When rock salt calcia [Fm-3m, cubic] is calculated with rigid-ion Morse (force field), the volume is 13.6 Å³/atom. Experiment gives it a volume of 13.97 Å³/atom (293 K, diffraction).

We ran r²SCAN on rhombohedral ordered ZnS0.2Se0.6Te0.2 [R3m, rhombohedral] and found that its volume is 19.2 Å³/atom.

We ran r²SCAN0 on triclinic Cd2Mg3ZnTe6 [P1, triclinic] and found that its volume is 33.0 Å³/atom.

We ran HSE06 on tetragonal AgAlSnS4 [I-4, tetragonal] and found that its volume is 24.5 Å³/atom.

We ran LDA on L12 TiCo3 (remark: doubtful) and found that its volume is 10.6 Å³/atom. Experiment gives it a volume of 11.38 Å³/atom (diffraction).

We ran r²SCAN on zinc blende tin monocarbide and found that its volume is 16.1 Å³/atom.

We ran HSE06 on hexagonal ZrNi2Zn3 [P6/mmm, hexagonal] and found that its volume is 14.2 Å³/atom.

We ran r²SCAN on CsNdS2 [P63/mmc] (at 3 GPa) and found that its volume is 29.3 Å³/atom.

We ran r²SCAN on monoclinic AgBSe2 [Cc, monoclinic] and found that its volume is 23.3 Å³/atom.

We ran r²SCAN on tetragonal Ta2W2Mo [I4mm, tetragonal] and found that its volume is 16.5 Å³/atom.

We ran LDA on Y2AlN3 [Immm] and found that its volume is 12.3 Å³/atom.

When tetragonal ordered Rb0.5Cs0.5Au2P [I-4m2, tetragonal] is calculated with r²SCAN, the volume is 32.9 Å³/atom.

When orthorhombic VPd2 [Immm, orthorhombic] is calculated with r²SCAN, the volume is 14.1 Å³/atom. Experimentally, it has a volume of 14.18 Å³/atom (diffraction).

We ran HSE06 on tetragonal AgCuIn [I4mm, tetragonal] (-1.5% biaxial strain in the (100) plane) and found that its volume is 17.1 Å³/atom.

When rhombohedral TaW4 [R-3m, rhombohedral] (+2% biaxial strain in the (11-20) plane) is calculated with r²SCAN+SOC, the volume is 16.6 Å³/atom.

We ran PBEsol on monoclinic ordered InP0.375As0.5Sb0.125 [Pm, monoclinic] and found that its volume is 27.9 Å³/atom.